Calculated properties

Q: What does GGA-PBE give for Ga3AlP2As2 (Cm, monoclinic) (-1.5% [001] uniaxial strain)?
A: The lowest optical phonon frequency at Γ (imaginary shown as negative) is 66.04 cm⁻¹.

Task: estimate the vdW-DF2 result for a free-standing 2D crystal of gallium selenide (GaSe) (strained +1.5% along both in-plane axes).
Answer: IP 5.94 eV

Q: What does GGA-PBEsol give for ZrGeSi2O8 (Imm2, orthorhombic)?
A: The hole effective mass (harmonic mean over directions) is 1.575 m_0.

Task: estimate the GGA-PBEsol result for Li2TaNbO6 (C2, monoclinic) (+1% equibiaxial strain in (100), other strain components zero).
Answer: hole effective mass (harmonic mean over directions) 1.500 m_0, E_strain 0.875 meV/atom and average of the two in-plane principal stresses (tension taken as positive) 1.649 GPa

Q: What does rev-vdW-DF2 give for germanium telluride (GeTe) (P63/mmc, hexagonal)?
A: The mean atomic volume is 27.3 Å^3/atom.
In experiments on GeTe (Fm-3m), the volume is 27.16 Å³/atom (diffraction).

Q: What does PBE+D3(BJ) give for SbSI (P21/m)?
A: The calculated band gap is 1.33 eV.
Measurements on SbSI (phase not stated) find a band gap of 1.79 eV (indirect forbidden, powdered single crystals, diffuse reflectance).

Q: What does GGA-PBEsol give for W3TaSe6Te2 (P-6m2) (remark: doubtful: it includes the strain energy of another functional's geometry)?
A: The ΔE_f is -0.51 eV atom⁻¹.

Q: What does AM05 give for germanium carbide (GeC) (P-6m2, hexagonal) (remark: doubtful: it includes the strain energy of another functional's geometry)?
A: The ΔE_f is 1.52 eV atom⁻¹.

Task: estimate the r2SCAN meta-GGA result for HfZrSi2O8 (C2/m, monoclinic) (remark: doubtful: it includes the strain energy of another functional's geometry).
Answer: ΔE_f -3.14 eV atom⁻¹

Q: What does WC give for Cu2PbGeS4 (I-4) (-2.4% biaxial strain in the (001) plane)?
A: The CBM effective mass is 0.44 m_0.

Q: What does DFT-LDA give for HfVS4 (C2/m) (spins ferromagnetic)?
A: The density of states N(E) averaged over approximately E_F ± 0.4 eV is 0.567 states/eV per atom, the spin polarization near the Fermi level is 35.87 % and the maximum site-projected spin moment is 0.599 μB.

Task: estimate the GLLB-SC result for Cu3AgBr4 (P-43m, cubic).
Answer: calculated band gap 2.07 eV

Task: estimate the DFT-LDA result for Ca3Hg2 (P4/mbm, tetragonal).
Answer: density of states N(E) averaged over approximately E_F ± 0.2 eV 0.819 states/eV per atom

Q: What does PET-OMat-S (machine-learned potential) give for IrAuZn2Ge2 (R3m, rhombohedral)?
A: The elastic tensor component C44 is 12.69 GPa, the polycrystalline Poisson's ratio ν (Hill average) is 0.417, the polycrystalline P-wave velocity is 3.442 km/s, the transverse wave speed c_T in a polycrystalline solid is 1.301 km/s and the θ_D^el is 166.2 K.

Q: What does PBE+U give for BaNi2As2O8 (R-3)?
A: The net spin moment is 0.00 μB per atom.

Task: estimate the HSE06@PBE result for a sheet of Bi2Sb4Te9 (-1% biaxial strain in its plane).
Answer: calculated band gap 1.20 eV